First-principles data

[LDA] MgScZn2 [Fm-3m]: average volume per atom = 16 Å3/atom
[r2SCAN] Hg2Zn3SSe4 [R3m]: average volume per atom = 25 Å3/atom
[r2SCAN] Ba4Hf3O10 [I4/mmm], at 4 GPa: average volume per atom = 15 Å3/atom
[r2SCAN] WCoPt [Imm2], +1% uniaxial deformation along [010]: average volume per atom = 14 Å3/atom
[r2SCAN] In4NP3 [R3m]: average volume per atom = 23 Å3/atom
[r2SCAN] Au2Ni2AsP [P4mm]: average volume per atom = 15 Å3/atom
[HISS] alpha-titanium, -2.4% biaxial strain parallel to (10-10): average volume per atom = 17 Å3/atom; vs measured: unstrained Ti (P63/mmc): volume = 17.66 Å³/atom (diffraction)
[r2SCAN] M-yttrium tantalate, +1% uniaxial deformation along [100]: average volume per atom = 12 Å3/atom; vs measured: unstrained YTaO4 (P2/c): volume = 12.21 Å³/atom (diffraction)